First-principles data

With RPA@r2SCAN, we obtain for KHCl₂ (I4/mcm) a ΔE_f of -1.39 eV/atom.
With optPBE-vdW, we obtain for CoCuSn₈ (C222) a ΔE_f of 0.01 eV/atom.
With PET-OMat-S (machine-learned potential), we obtain for HgZn4S4Se (Imm2) a ΔE_f of -0.65 eV/atom.
Calculations on K₂HfNbO₆ (Fm3̄m) with MS0 yield a ΔE_f of -2.71 eV/atom.
With PET-OMAD-S (machine-learned potential), we obtain for ZrSnTe₄ (I4̄) a ΔE_f of -0.21 eV/atom.
With vdW-DF-C09, we obtain for Sn₃PbGe₂Si₂ (C2) (remark: doubtful: it includes the strain energy of another functional's geometry) a ΔE_f of 0.15 eV/atom.
With MACE-MPA-0 (machine-learned potential), we obtain for 1T-molybdenum(IV) telluride (remark: doubtful: it includes the strain energy of another functional's geometry) a ΔE_f of -0.14 eV/atom. In experiments on MoTe2 (P21/m), the formation enthalpy is -84 kJ/mol, or -0.2902 eV/atom (powder, 298.15 K, quoted from O'Hare and Hope).
With PBEsol, we obtain for Ba₂Pt₂Zn (R3̄m) a ΔE_f of -0.58 eV/atom.
With MACE-MPA-0 (machine-learned potential), we obtain for Li₂TlAs (Fm3̄m) a ΔE_f of -0.40 eV/atom.
Calculations on Rh₂AgZn₃ (P4/mmm) with MS2 yield a ΔE_f of -0.33 eV/atom.
Calculations on Sc₄Pd₄AgAu₃ (Imm2) with PBEsol yield a ΔE_f of -0.79 eV/atom.
Calculations on Sr₃La₃AlGa₂Si₃ (C2) with PBEsol yield a ΔE_f of -0.54 eV/atom.
Calculations on ZrTiS₂Se₂ (P3m1) with LDA yield a ΔE_f of -1.37 eV/atom.
Calculations on MgAg₂SnS₄ (I4̄) with HSE06 yield a ΔE_f of -0.66 eV/atom.
Calculations on Na₂Cu₂ZrO₄ (C2/m) with r²SCAN yield a ΔE_f of -1.92 eV/atom.
Calculations on La₆Al₂CO (Fm3̄m) with HSE06 (remark: doubtful: it includes the strain energy of another functional's geometry) yield a ΔE_f of -0.91 eV/atom.
Calculations on KLaIn₂I₆ (R3) with r²SCAN yield a ΔE_f of -1.38 eV/atom.
Calculations on TaPt (Pmma) with mBEEF yield a ΔE_f of -0.72 eV/atom.
Calculations on Ca2Mg3Ag (R-3m) with r²SCAN yield a ΔE_f of -0.17 eV/atom.
With optB88-vdW, we obtain for Na2ZnSnSTe3 (Cm) (remark: doubtful: it includes the strain energy of another functional's geometry) a ΔE_f of -0.58 eV/atom.
With PBEsol+D3(BJ), we obtain for Cs₂Rb₂TeHI (Imm2) a ΔE_f of -1.05 eV/atom.
With SG4, we obtain for ScV₂Ga₄ (I4/mmm) a ΔE_f of -0.49 eV/atom.
Calculations on Sr3Mg2As4 (C2/m) with PET-OMat-S (machine-learned potential) yield a ΔE_f of -0.97 eV/atom.
With PBEsol, we obtain for HfPtSi (Imm2) a ΔE_f of -1.11 eV/atom.
Calculations on NaZr₂BiTe₂ (R3̄m) with r²SCAN yield a ΔE_f of -0.85 eV/atom.
With TPSS, we obtain for MgSnPSb (I2₁2₁2₁) (remark: doubtful: it includes the strain energy of another functional's geometry) a ΔE_f of -0.22 eV/atom.
Calculations on Ti₂WAl₃ (Cmmm) with LDA yield a ΔE_f of -0.31 eV/atom.
Calculations on CsPbBr3 (I4/mcm) with LDA yield a ΔE_f of -1.68 eV/atom.
With AM05, we obtain for Pd₉MgZn₂ (P3̄m1) a ΔE_f of -0.35 eV/atom.
Calculations on CaYZn₄ (F4̄3m) with PET-OMat-S (machine-learned potential) yield a ΔE_f of -0.30 eV/atom.
With HSE06+D3(BJ), we obtain for InGaS₃ (P2₁/m) a ΔE_f of -0.82 eV/atom.
Calculations on Cd₃Te₂Se (Cm) with PBEsol yield a ΔE_f of -0.43 eV/atom.